When HP3-silicon disulfide (biaxially strained by -0.8% in the (001) plane) is calculated with DFT-r2SCAN, the lattice constant a is 5.500 Å, the lattice constant c is 8.768 Å, the density is 2.309 g/cm³, the mean distance to the nearest neighbour is 2.135 Å, the shortest distance from S to its first shell of neighbours is 2.135 Å and the longest distance from S to its first shell of neighbours is 2.135 Å. In the lab, unstrained SiS2 (I-42d) shows a = 5.42, c = 8.718 Å (diffraction). In the lab, unstrained SiS2 (orthorhombic, Ibam) shows a density of 2.02 g/cm³. We ran DFT-PBEsol on Sn5Ge2Si3 (space group R3m) (at 2 GPa) and found that its lattice constant a is 4.186 Å, its lattice constant c is 52.65 Å, its density is 5.132 g/cm³, its mean distance to the nearest neighbour is 2.542 Å, its shortest distance from Ge to its first shell of neighbours is 2.521 Å and its longest distance from Ge to its first shell of neighbours is 2.630 Å. We ran DFT-PBEsol on YMn2GeSi (space group I4mm) and found that its lattice constant a is 3.864 Å, its lattice constant c is 10.44 Å, its density is 6.381 g/cm³ and its mean distance to the nearest neighbour is 2.475 Å. When CsKSeS (space group P3m1) is calculated with DFT-HSE06, the lattice constant a is 5.285 Å, the lattice constant c is 6.389 Å, the density is 3.042 g/cm³ and the mean distance to the nearest neighbour is 2.850 Å. When In4GaSb5 (space group Imm2) (+1.2% biaxial strain in the (001) plane) is calculated with DFT-r2SCAN, the lattice constant a is 4.640 Å, the lattice constant b is 23.16 Å, the lattice constant c is 6.379 Å, the density is 5.512 g/cm³, the mean distance to the nearest neighbour is 2.778 Å and the shortest distance from Sb to its first shell of neighbours is 2.675 Å. We ran DFT-r2SCAN on La3ZnIn2 (space group P4/mmm) and found that its lattice constant a is 3.846 Å, its lattice constant c is 11.94 Å, its density is 6.691 g/cm³, its mean distance to the nearest neighbour is 3.339 Å and its mean distance from Zn to its 8 nearest neighbours is 3.245 Å. When Tl2O2ClI (space group Pmm2) (biaxially strained by +3.6% in the (001) plane) is calculated with r2SCAN+D3(BJ), the lattice constant a is 3.977 Å, the lattice constant b is 4.312 Å, the lattice constant c is 8.519 Å, the density is 6.855 g/cm³, the mean distance to the nearest neighbour is 2.443 Å and the shortest distance from O to its first shell of neighbours is 2.253 Å. When SiGe (space group Fmmm) is calculated with DFT-r2SCAN, the lattice constant a is 3.916 Å, the lattice constant b is 9.496 Å, the lattice constant c is 9.708 Å, the density is 3.706 g/cm³, the mean distance to the nearest neighbour is 2.390 Å and the shortest distance from Ge to its first shell of neighbours is 2.426 Å. We ran DFT-r2SCAN on Tl2HSBr (space group P21/m) and found that its lattice constant a is 6.611 Å, its lattice constant b is 4.660 Å, its lattice constant c is 9.399 Å, its density is 6.374 g/cm³, its mean distance to the nearest neighbour is 2.396 Å and its β of the conventional cell is 110.1 °. When PtB (platinum monoboride) (space group I4/mmm) is calculated with DFT-r2SCAN, the lattice constant a is 3.817 Å, the lattice constant c is 7.509 Å, the density is 12.50 g/cm³, the mean distance to the nearest neighbour is 1.936 Å and the mean distance from Pt to its 4 nearest neighbours is 2.166 Å. In the lab, PtB (hexagonal, P63/mmc) shows a density of 17.25 g/cm³ (theoretical density). We ran DFT-r2SCAN on TiNiAgAl (space group F-43m) (at 8 GPa) and found that its lattice constant a is 6.042 Å, its density is 7.271 g/cm³, its mean distance to the nearest neighbour is 2.616 Å and its mean distance from the Ag site to its 8 nearest neighbours is 2.616 Å. We ran DFT-PBEsol on GeSi5 (space group Imm2) and found that its lattice constant a is 3.868 Å, its lattice constant b is 11.59 Å, its lattice constant c is 5.463 Å, its density is 2.889 g/cm³, its mean distance to the nearest neighbour is 2.357 Å and its shortest distance from Ge to its first shell of neighbours is 2.389 Å. We ran DFT-r2SCAN on Hf2RuZn (space group P4/mmm) and found that its lattice constant a is 3.230 Å, its lattice constant c is 6.636 Å, its density is 12.55 g/cm³, its mean distance to the nearest neighbour is 2.811 Å and its mean distance from Hf to its 8 nearest neighbours is 2.823 Å. We ran DFT-r2SCAN on AlN (space group P42/mnm) (-3% uniaxial strain along [110]) and found that its lattice constant a is 5.212 Å, its lattice constant c is 3.125 Å, its density is 3.208 g/cm³, its mean distance to the nearest neighbour is 1.855 Å, its shortest distance from N to its first shell of neighbours is 1.846 Å and its longest distance from N to its first shell of neighbours is 1.901 Å. As measured, unstrained AlN (hexagonal, P63mc) has a density of 3.2 g/cm³. We ran DFT-r2SCAN on AgHg2InS4 (space group I-42m) (+3% [001] uniaxial strain) and found that its lattice constant a is 5.834 Å, its lattice constant c is 11.95 Å, its density is 6.143 g/cm³, its mean distance to the nearest neighbour is 2.517 Å, its shortest distance from In to its first shell of neighbours is 2.488 Å and its longest distance from In to its first shell of neighbours is 2.488 Å. When SrRu2P2 (space group Fmmm) is calculated with DFT-r2SCAN, the lattice constant a is 5.703 Å, the lattice constant b is 5.702 Å, the lattice constant c is 11.32 Å, the density is 6.346 g/cm³, the mean distance to the nearest neighbour is 2.512 Å and the mean distance from Sr to its 22 nearest neighbours is 3.564 Å. We ran DFT-r2SCAN on NaLi5H4At2 (space group C222) and found that its lattice constant a is 5.913 Å, its lattice constant b is 11.06 Å, its lattice constant c is 5.928 Å, its density is 4.128 g/cm³ and its mean distance to the nearest neighbour is 2.261 Å. We ran DFT-r2SCAN on BiSO (space group I4/mmm) and found that its lattice constant a is 3.929 Å, its lattice constant c is 14.69 Å, its density is 7.528 g/cm³, its mean distance to the nearest neighbour is 2.249 Å and its mean distance from Bi to its 4 nearest neighbours is 2.339 Å. We ran DFT-r2SCAN on SnSiGe2 (space group Pmm2) (at 1.5 GPa) and found that its lattice constant a is 4.085 Å, its lattice constant b is 4.103 Å, its lattice constant c is 5.820 Å, its density is 4.971 g/cm³, its mean distance to the nearest neighbour is 2.473 Å and its shortest distance from Si to its first shell of neighbours is 2.432 Å. When CdSnBiSb (space group Cm) is calculated with DFT-r2SCAN, the lattice constant a is 8.175 Å, the lattice constant b is 4.732 Å, the lattice constant c is 8.091 Å, the density is 6.330 g/cm³, the mean distance to the nearest neighbour is 2.852 Å and the mean distance from Bi to its 4 nearest neighbours is 2.834 Å. When CdScAsS (space group R3m) is calculated with DFT-r2SCAN, the lattice constant a is 4.242 Å, the lattice constant c is 20.70 Å, the density is 4.083 g/cm³, the mean distance to the nearest neighbour is 2.539 Å and the mean distance from S to its 4 nearest neighbours is 2.586 Å. When Sn2Ge3Se6 (space group C2) is calculated with DFT-r2SCAN, the lattice constant a is 6.923 Å, the lattice constant b is 12.10 Å, the lattice constant c is 7.056 Å, the density is 5.501 g/cm³, the mean distance to the nearest neighbour is 2.656 Å and the β of the conventional cell is 108.4 °. When Cd3Zn2Se3Te2 (space group Cm) is calculated with DFT-r2SCAN, the lattice constant a is 22.55 Å, the lattice constant b is 4.316 Å, the lattice constant c is 6.097 Å, the density is 5.573 g/cm³, the mean distance to the nearest neighbour is 2.573 Å and the β of the conventional cell is 105.4 °. When VPd3 (space group Pm-3m) is calculated with DFT-r2SCAN, the lattice constant a is 3.875 Å, the density is 10.57 g/cm³ and the mean distance to the nearest neighbour is 2.740 Å. When ZrSiC2 (space group P3m1) is calculated with DFT-r2SCAN, the lattice constant a is 3.378 Å, the lattice constant c is 5.410 Å, the density is 4.452 g/cm³ and the mean distance to the nearest neighbour is 1.954 Å. We ran DFT-r2SCAN on Sr2Au3Ge (space group R-3m) and found that its lattice constant a is 5.870 Å, its lattice constant c is 13.66 Å, its density is 10.25 g/cm³ and its mean distance to the nearest neighbour is 2.990 Å. When Hf3ZrGe4Sb4 (space group I4mm) (at 2 GPa) is calculated with DFT-r2SCAN, the lattice constant a is 5.349 Å, the lattice constant c is 17.16 Å, the density is 9.500 g/cm³, the mean distance to the nearest neighbour is 2.816 Å, the shortest distance from Hf to its first shell of neighbours is 2.849 Å and the longest distance from Hf to its first shell of neighbours is 3.120 Å. When WMoS4 (space group P-6m2) (-1% [11-20] uniaxial strain) is calculated with r2SCAN+D3(BJ), the lattice constant a is 3.167 Å, the lattice constant c is 12.38 Å, the density is 6.344 g/cm³, the mean distance to the nearest neighbour is 2.397 Å, the shortest distance from S to its first shell of neighbours is 2.395 Å and the longest distance from S to its first shell of neighbours is 2.408 Å. When HfSn4S6Se4 (space group P3m1) (biaxially strained by +0.75% in the (0001) plane) is calculated with r2SCAN+D3(BJ), the lattice constant a is 3.740 Å, the lattice constant c is 30.08 Å, the density is 5.293 g/cm³, the mean distance to the nearest neighbour is 2.620 Å, the shortest distance from Se to its first shell of neighbours is 2.664 Å and the longest distance from Se to its first shell of neighbours is 2.683 Å. When MgZnO2 (space group P63mc) is calculated with DFT-r2SCAN, the lattice constant a is 3.237 Å, the lattice constant c is 10.43 Å, the density is 4.269 g/cm³, the mean distance to the nearest neighbour is 1.969 Å, the shortest distance from O to its first shell of neighbours is 1.962 Å and the longest distance from O to its first shell of neighbours is 1.984 Å. We ran r2SCAN+D3(BJ) on VSe2 (vanadium diselenide) (space group R3m) (at 1 GPa) and found that its lattice constant a is 3.317 Å, its lattice constant c is 18.69 Å, its density is 5.843 g/cm³, its mean distance to the nearest neighbour is 2.481 Å, its shortest distance from V to its first shell of neighbours is 2.480 Å and its longest distance from V to its first shell of neighbours is 2.484 Å. We ran DFT-r2SCAN on Sn2Pb3Si3 (space group Cmm2) (biaxially strained by -1% in the (001) plane) and found that its lattice constant a is 8.688 Å, its lattice constant b is 8.781 Å, its lattice constant c is 6.429 Å, its density is 6.388 g/cm³, its mean distance to the nearest neighbour is 2.587 Å and its shortest distance from Si to its first shell of neighbours is 2.437 Å.